Within LDA, a nanosheet of HfTiS2Se2 (Cm) (layer count 1) (remark: doubtful) is found to have an electronic density of states near the Fermi level (within about 0.2 eV) of 0.102 states/eV per atom.
Within rev-vdW-DF2, a sheet of WHfSe4 (Cm) (1 layer) is found to have a formation energy from the elements of -0.7 eV per atom.
Within PBE, a neutral Ga vacancy in CuAu-ordered InGaP2 (P-4m2) (32-atom cell, from the pure elements) is found to have an E_f of 4.3 eV.
KMgZn3AsO3 (Amm2) was studied in PBE, where its theoretical band gap equals 0.4 eV.
Within LAK, a (101) thin film of GeO2 (ca. 7 Å thick, outermost oxygen exchanged for selenium) is found to have a valence band maximum below the vacuum level of 5.5 eV.
N replacing O (site 3 of 6) in ordered Al1.5Ga0.5O3 (Cm) (site fraction 1/24) was studied in HSE06@PBE, where its theoretical largest energy gap near the Fermi level equals 3.055 eV, its theoretical energy separation between the highest filled and lowest empty states equals 2.159 eV and its net spin magnetic moment per cell equals 1 μ_B. Measurements on Al1.5Ga0.5O3 (alloy, R-3c) find a band gap of 7.88 eV (film, XPS energy-loss onset).
Within r²SCAN+D3(BJ), ordered GaTe0.5Se0.5 (P63mc) is found to have a volume of 27 Å³/atom.
the SrCaTi2O6 (100) surface (I-42m) (8.1 Å thin film) was studied in PBE (remark: doubtful: it includes the strain energy of another functional's geometry), where its specific surface energy equals 0.9 J/m^2.
Within vdW-DF-C09, a (0001) thin film of Co (ca. 14 Å thick, outermost cobalt exchanged for nickel) is found to have a work function Φ of 4.8 eV.
the Ni3Sn-type Mg0.75Cd0.25 (0001) surface (10.2 Å thin film) was studied in PW91, where its electronic density of states near the Fermi level (within about 0.2 eV) equals 0.466 states/eV per atom.
Within LDA, a neutral Al vacancy (site 2 of 2) in rhombohedral Al4C3 (R-3m) (28-atom cell) (remark: doubtful) is found to have a net spin magnetic moment per cell of 0.289 μ_B and a maximum atom-resolved spin moment of 0.091 μ_B.
the FeB-type TiSi (100) surface (13.1 Å thin film) was studied in r2SCAN, where its work function Φ equals 2.9 eV.
A (001) thin film of ScN (ca. 11 Å thick, outermost scandium exchanged for aluminum) was studied in PBE, where its theoretical band gap equals 0.3 eV.
S replacing Cl in PbFCl-type BaFCl (site fraction 1/8) was studied in PBE, where its net spin magnetic moment per cell equals 1 μ_B.
Within PBE, the (001) surface of rock-salt MgS (Fm-3m) (10.4 Å film) is found to have an electron affinity (EA) of 2.6 eV.
CdZn5S4Se2 (Cm) was studied in Stillinger-Weber (force field), where its Voigt–Reuss–Hill shear modulus equals 33.44 GPa, its modulus of elasticity (Hill average) equals 87.84 GPa and its ω_max(Γ) of the simulation cell equals 451.9 1/cm.
Within PBE, the (110) surface of MgTiAgTl (F-43m) (7.2 Å film) is found to have a work function Φ of 4.1 eV.
Within r²SCAN+rVV10+SOC, the PbCa2F6 (10-10) surface (P-3m1) (6.8 Å thin film) (remark: doubtful: it includes the strain energy of another functional's geometry) is found to have a specific surface energy of 0.8 J/m^2.
Within r2SCAN, SnHfGeSiO8 (P2) (remark: doubtful: it includes the strain energy of another functional's geometry) is found to have a formation energy from the elements of -2.5 eV per atom.
A nanosheet of 3R-MoS2 (R3m) (number of layers: 5) was studied in PBE+D2 (remark: doubtful), where its electron affinity (EA) equals 4.2 eV. As measured, MoS2 (P63/mmc) has an electron affinity of 4 eV.
Within r2SCAN, a neutral In antisite on the Sb site in ordered InSb0.75P0.25 (P-43m) (32-atom host supercell) is found to have an average outward relaxation of the first-neighbor shell around the defect of -0.040 Å and a max. displacement of host atoms of 0.183 Å.
Within PET-OMat-S (machine-learned potential), the LiH (110) surface (Fm-3m) (5.6 Å thin film) is found to have a specific surface energy of 0.7 J/m^2.
Within PBEsol, ordered Mg0.25Zn0.75O (Pm) is found to have a unit-cell edge length a of 5.193 Å, a cell length b of 3.256 Å, a c of 5.609 Å and an interaxial angle β in the conventional cell of 90.01 degrees.
the PdSeS (010) surface (Pca21) (11.4 Å thin film) was studied in optB88-vdW (remark: doubtful: it includes the strain energy of another functional's geometry), where its specific surface energy equals 0.8 J/m^2.